Computed values

Within HSE06@PBE, a sheet of orthorhombic GeS [Pnma] (3 layers) is found to have a calculated smallest direct gap of 1.994 eV. Measurements on bulk GeS (Pnma) find a smallest direct gap of 1.6 eV (single crystal, room-temperature absorption).